Computed values

[DFT-PBEsol] RuIr2NiSi8 in No. 47: theoretical density = 7.318 g/cc, ⟨d_NN⟩ = 2.383 Å, unit-cell parameter a = 3.904 Å, cell parameter along the b axis = 5.673 Å, unit-cell edge length c = 7.879 Å, mean nearest-neighbour (NN) distance of iridium for a coordination number of 8 = 2.456 Å
[DFT-PBEsol] In2Al2N3P in Pmm2, Pb substituting for Al (next to 2 N), 1 in 8: electronic density of states near the Fermi level (within about 0.4 eV) = 0.155 states/eV per atom
[PET-OMat-S (machine-learned potential)] B1 scandium monoselenide, (001) surface plane, 5.4 Å thick film: surface energy = 0.23 J/m²
[PET-OMat-S+D3(BJ) (machine-learned potential)] HfZrSi2O8 in No. 82, substitutional Ge on the Si site (site 1 of 2), 1 of 4 replaced: ΔE_sub = 3.26 eV
[PET-OMat-S (machine-learned potential)] NbWSe3Te in No. 156, substitutional Bi on the Nb site, 1 of 4 replaced (remark: doubtful: it includes the strain energy of another functional's geometry): ΔE_sub = 3.06 eV
[MACE-MPA-0 (machine-learned potential)] IrPtGeSi in Pmn21: V/N = 15.6 Å³ per atom
[DFT-PBEsol] Ag2LiCl2Br in P3m1, neutral Ag vacancy (next to 3 Br and 3 Cl), 24-atom cell (remark: doubtful): net spin magnetization integrated over the cell = 0.185 μ_B, largest local spin magnetic moment μ_spin = 0.016 μ_B
[DFT-PBE] LaYO3 (lanthanum yttriate) in No. 156, neutral La vacancy defect, supercell size: 30 atoms, reference: pure elements (remark: doubtful: it includes the strain energy of another functional's geometry): ΔE_f = 12.22 eV
[DFT (LDA)] CoCu in P-6m2, (11-20) surface, 7.4 Å film: net spin moment = 0.78 μB per atom
[DFT-PBEsol] NbSeBr in F-43m, (001) surface, 15.5 Å film: E_vac − E_F = 4.37 eV
[DFT-r2SCAN] LuThAl6 in No. 187, neutral C in an interstitial position, 24 atoms/cell: electronic density of states near the Fermi level (within about 0.4 eV) = 0.388 states/eV per atom
[PW91] CuPt-ordered GaAlAs2 in No. 160, (11-20) surface plane, 18.0 Å thick film: ionisation energy = 5.03 eV
[DFT-PBE] Ga3Al3As5Sb in No. 156, neutral Al self-interstitial, 36 atoms/cell: maximum host-atom displacement = 0.098 Å
[PET-OMat-S+D3(BJ) (machine-learned potential)] Nowotny–Juza lithium zinc phosphide, substitutional Mg on the Li site, 1 of 16 replaced: ΔE_sub = 0.91 eV
[DFT (LDA)] MgZnBr3Cl in No. 2 (remark: doubtful): direction-averaged hole mass m_h (harmonic mean) = 1.157 mₑ
[PBE+D3(BJ)] AsPS3 in No. 14, neutral P vacancy defect, 40 atoms/cell: average outward relaxation of the first-neighbor shell around the defect = -0.202 Å, maximum host-atom displacement = 0.976 Å
[DFT-PBE] Sn3Si4Ge7 in No. 119, neutral Sn vacancy defect (site 2 of 2), supercell size: 28 atoms, reference: pure elements (remark: doubtful): ΔE_f = 2.22 eV
[DFT-r2SCAN] LiCuS in No. 131, (101) surface plane, 6.4 Å thick film: electron affinity (EA) = 2.32 eV
[PBE+D3(BJ)] 3R-gallium(II) selenide, 2D form, 2-layer-thick film: calculated E_g = 1.50 eV; vs expt.: GaSe (R3m): band gap = 3.5 eV (film, doped, 1 layer, 77 K, Scanning tunnelling spectroscopy)
[rVV10] C (carbon) in No. 166, substitutional O impurity (site 2 of 2), 1 of 64 replaced: ΔE_sub = 2.84 eV
[PBEsol+D3] Sb4SeTe5 in No. 12, 2D form, 2-layer-thick film: calculated lowest direct bandgap = 0.404 eV
[HSE06@PBE] SnGeSi4 in Imm2, (010) surface, 8.0 Å film, hydrogen-capped: ionisation energy = 4.82 eV
[DFT-r2SCAN] Cd4S3Se in Pmm2: unit-cell parameter a = 4.201 Å, cell parameter along the b axis = 8.406 Å, unit-cell edge length c = 5.937 Å
[HSE06@PBE] BN in F-43m, (110) surface, 9.0 Å film: ionisation energy = 7.58 eV